First-principles data

Experiment gives Fe3Pt (Pm-3m) a volume of 14.49 Å³/atom (diffraction). When Fe3Pt (P4/mmm) is calculated with DFT-r2SCAN, the average volume per atom is 13.1 Å³ per atom.